Simulation summary

MoGaAl [I41/amd] by DFT (r2SCAN) → average volume per atom 15.0 Å³ per atom
Hf₂TiO₆ [P2₁/c] by DFT (r2SCAN) → bulk modulus K 199 GPa
(101) SrRhGa₄ surface [Pmma] by DFT (r2SCAN) → surface energy σ 1.06 J m⁻²
Ge₂TeS₃ [Cmm2] by r²SCAN+rVV10 → net magnetic moment μ 0.00 μB/atom
CaLa₅Si₁₂ON₂₁ [Cm] by an estimate of Ce³⁺'s light (r²SCAN+U ΔSCF and a learned potential's force constants) → estimated Stokes shift of the Ce³⁺ emission 0.41 eV, predicted full width at half maximum of each of the two Ce³⁺ emission sub-bands at 300 K 273 meV
Zr7Ga4C5 [P-3m1], (0001) surface, slab: large by DFT (r2SCAN) → energy of fluorine adsorption with the regularized-restored SCAN (r²SCAN) functional -1.34 eV
Ba₆Sc₂HfNbO₁₂Br₂ [P4mm] by r²SCAN+rVV10 (remark: the magnetic order is undecided) → net magnetic moment μ 0.03 μB/atom
LaAsO₄ [I4₁/a] by a learned potential, harmonic, on a structure that the potential relaxed and DFT didn't → minimum optical mode frequency at Γ from a machine-learning force field (MLFF, imaginary modes negative) 117 1/cm, maximum phonon frequency at Γ from a machine-learned interatomic potential (no NAC) 852 1/cm, lowest phonon frequency at cell-doubling wavevectors from a machine-learning potential (negative if imaginary) 79 1/cm, imaginary soft-mode frequency from an ML potential (most negative value, 0 if none) 0 1/cm, phonon ω_max (MLIP) 901 1/cm, average phonon frequency from a machine-learning interatomic potential 389 1/cm
Sr₂CoTaO₆ [Fm-3m] by hybrid DFT (HSE06) → calculated minimum vertical gap between the valence and conduction bands 3.99 eV, calculated band gap with SOC 3.96 eV
BaSiO3 [P212121] by DFT (r2SCAN) → E_ST (hole) 0.98 eV, separation between the STH level and the top of the valence band 2.49 eV
Zr4Pb3CN [P63mc] by DFT (r2SCAN) → average volume per atom 20.6 Å³ per atom
CuFeS₂ [Pna2₁] by DFT (r2SCAN) → bulk modulus K 83 GPa; vs observed: CuFeS2 (chalcopyrite, tetragonal, I-42d): bulk modulus = 69.9 GPa (powder, high-pressure X-ray diffraction)
CaSiAs₂ [I-42d] by DD-RSH-CAM with spin-orbit coupling → calculated DD-RSH-CAM E_g(min. direct) − E_g(fundamental) 0.55 eV
KLiO [P4/nmm] by hybrid DFT (HSE06) → calculated band gap E_g 4.49 eV
Be₄MoN₄ [P6₃mc] by DFT (r2SCAN) → volumetric mass density 4.51 g/cm3, energy relative to the most stable decomposition products 21 meV atom⁻¹, energy of cohesion 5.49 eV atom⁻¹
Rh₂Ge₃Te₃ [R-3] by r²SCAN+rVV10 → average volume per atom 22.5 Å³ per atom